At the PBE+D3(BJ) level, Se [P3121] (+3% biaxial strain in the (0001) plane) (remark: without LO-TO splitting) shows a highest Γ-point phonon frequency of 208 1/cm. As measured, unstrained Se (trigonal, P3121) has a highest zone-centre phonon of 237 cm⁻¹ (A1 Raman).

At the MACE-MPA-0 (machine-learned potential) level, Co2GeSi2 [I4/mmm] (remark: without LO-TO splitting) shows a highest Γ-point phonon frequency of 406 1/cm.

According to PET-MAD-S 1.6 (machine-learned potential), bixbyite La2O3 (remark: without LO-TO splitting) has a highest Γ-point phonon frequency of 504 1/cm. Measurements on La2O3 (P-3m1) find a highest zone-centre phonon of 408 cm⁻¹ (single crystal, Raman spectroscopy).

At the PBE+D3(BJ) level, Ga4SeS3 [P3m1] (-2.4% biaxial strain in the (0001) plane) (remark: without LO-TO splitting) shows a highest Γ-point phonon frequency of 365 1/cm.

At the PBE level, KAuSeO6 [P312] (at 4 GPa) (remark: without LO-TO splitting) shows a highest Γ-point phonon frequency of 662 1/cm.

At the PET-OMat-S (machine-learned potential) level, ZrSnPt2S8 [C2/m] (remark: without LO-TO splitting) shows a highest Γ-point phonon frequency of 324 1/cm.

At the SevenNet-l3i5 (machine-learned potential) level, Ba2InNbO6 (barium indium niobium oxide) [P4/mmm] (+2% biaxial strain in the (001) plane) (remark: without LO-TO splitting) shows a highest Γ-point phonon frequency of 740 1/cm.

At the PET-OMat-S (machine-learned potential) level, In2AlAs3 (indium aluminum arsenide) [I-4m2] (-3.6% biaxial strain in the (110) plane, other dimensions held) (remark: without LO-TO splitting) shows a highest Γ-point phonon frequency of 352 1/cm.

At the PBE level, hexagonal-diamond Ge [P63/mmc] (remark: without LO-TO splitting) shows a highest Γ-point phonon frequency of 276 1/cm. When it is measured, the highest zone-centre phonon is 299 cm⁻¹ (4-layer polytype, powder, Raman).

At the BLYP+D3 level, CdHgCl4 [C2/m] (remark: without LO-TO splitting) shows a highest Γ-point phonon frequency of 242 1/cm.

At the PET-OMat-S (machine-learned potential) level, YLi2B2C [I4/mmm] (remark: without LO-TO splitting) shows a highest Γ-point phonon frequency of 1373 1/cm.

At the PBEsol level, antifluorite K2O (-1.6% uniaxial strain along [111]) (remark: without LO-TO splitting) shows a highest Γ-point phonon frequency of 219 1/cm.

At the PBEsol level, Cs2SiF6 [Fm-3m] (-1% uniaxial strain along [111]) (remark: without LO-TO splitting) shows a highest Γ-point phonon frequency of 703 1/cm. As measured, unstrained Cs2SiF6 (Fm-3m) has a highest zone-centre phonon of 723 cm⁻¹ (powder, infrared absorption in Nujol mull).

At the PBE level, Sn2SeTe [R-3m] (remark: without LO-TO splitting) shows a highest Γ-point phonon frequency of 125 1/cm.

At the PBEsol level, fluorite-type MgF2 (remark: without LO-TO splitting) shows a highest Γ-point phonon frequency of 397 1/cm. Experiment gives MgF2 (rutile, P42/mnm) a highest zone-centre phonon of 511.2 cm⁻¹ (single crystal, 300 K, Raman spectroscopy).

According to optB88-vdW, rock-salt AlP [Fm-3m] (remark: without LO-TO splitting) has a highest Γ-point phonon frequency of 192 1/cm. As measured, AlP (F-43m) has a zone-centre TO phonon of 13.2 THz.